Simulation summary

1. monoclinic CaBrCl (space group P2/m): DFT (PBEsol) volume 30.1 Å³ per atom
2. CsCl-type TlBr (space group Pm-3m): DFT (PBEsol) (remark: without LO-TO splitting) highest zone-center phonon 40 cm⁻¹; vs experiment: zone-centre TO phonon = 43 cm⁻¹ (infrared reflectivity oscillator fit)
3. trigonal SrMg2Sb2 (space group P-3m1): SevenNet-l3i5 (machine-learned potential) formation energy -0.74 eV per atom
4. orthorhombic ordered Ga0.5Al0.5P (space group Pmc21), +2.4% uniaxial strain along [001]: DFT (PBEsol) lattice constant a 3.833 Å, lattice constant b 6.631 Å, lattice constant c 6.484 Å, density 3.197 g/cm³, mean distance to the nearest neighbour 2.364 Å, shortest distance from P to its first shell of neighbours 2.361 Å
5. I-AuBr, +1% biaxial strain in the (110) plane: PET-OMat-S+D3(BJ) (machine-learned potential) energy relative to the unstrained cell 0.223 meV/atom, mean in-plane stress, positive in tension 0.125 GPa
6. CdInTeSe (space group P4/mmm), +3% uniaxial strain along [110]: PBE+D4 volume 26.8 Å³ per atom
7. trigonal MgCd2Se3 (space group P3m1), P3m1 order with 17% unlike pairs: DFT (PBE) formation energy -0.83 eV per atom
8. tetragonal Ba2FeTaO6 (space group P4/mmm), at 12 GPa: DFT (PBEsol) lattice constant a 3.920 Å, lattice constant c 7.893 Å, density 8.315 g/cm³, mean distance to the nearest neighbour 2.095 Å, shortest distance from Ta to its first shell of neighbours 1.946 Å, longest distance from Ta to its first shell of neighbours 1.960 Å
9. moncheite (PtTe2): DFT (PBEsol) volume 24.2 Å³ per atom; vs experiment: volume = 24.43 Å³/atom (diffraction)
10. Sc3Ga2N5 (space group I4/mmm), +3% biaxial strain in the (100) plane: PET-MAD-S 1.6 (machine-learned potential) volume 11.1 Å³ per atom
11. orthorhombic HfSi2O6 (space group C222): MACE-MPA-0 (machine-learned potential) volume 17.1 Å³ per atom
12. tetragonal PbTiO3, +2.4% uniaxial strain along [001]: GW (G0W0 from PBE) calculated smallest direct gap 4.474 eV
13. Ag2CuSn (space group P3m1), at 5 GPa: vdW-DF-C09 (remark: doubtful) mean Fermi velocity 10.46 10⁵ m/s
14. rhombohedral Eu2NdPd2 (space group R-3): PBE+U lattice constant a 9.172 Å, lattice constant c 17.92 Å
15. Sc2InAlN4 (space group Cmmm): WC volume 10.9 Å³ per atom
16. tetragonal Sr2HfRuO6 (space group P4/mcc): DFT (LDA) density of states within about 0.4 eV of the Fermi level 0.425 states/eV per atom, energy relative to the I4/m order 15.85 meV/atom
17. tetragonal ordered SrZr0.5Ti0.5O3 (space group P4/mmm): LAK (remark: doubtful) hole mass (harmonic mean over directions) 1.415 m_e
18. cubic BaSnO3 (space group Pm-3m), -1% biaxial strain in the (111) plane: rigid-ion Morse (force field) energy relative to the unstrained cell 2.845 meV/atom, mean in-plane stress, positive in tension -3.296 GPa
19. Ge2N2O (space group Cmc21): PBE0@PBE calculated smallest direct gap 5.207 eV
20. trigonal ZrSSe (space group P3m1): PBE+D3(BJ) volume 23.1 Å³ per atom
21. trigonal Ta2Ru2CN3 (space group P3m1): SCAN density of states within about 0.2 eV of the Fermi level 0.570 states/eV per atom
22. rhombohedral Y3AlO6 (space group R3): DFT (r2SCAN) (remark: doubtful: it includes the strain energy of another functional's geometry) formation energy -3.68 eV per atom
23. tetragonal HfSnO4 (space group I41/a): DFT (r2SCAN) density 8.888 g/cm³, mean distance to the nearest neighbour 2.006 Å, lattice constant a 5.063 Å, lattice constant c 10.53 Å, shortest distance from Sn to another atom 1.985 Å
24. trigonal AuCu5I6 (space group P3m1), +1% biaxial strain in the (11-20) plane: DFT (PBEsol) energy relative to the unstrained cell 1.118 meV/atom, mean in-plane stress, positive in tension 0.668 GPa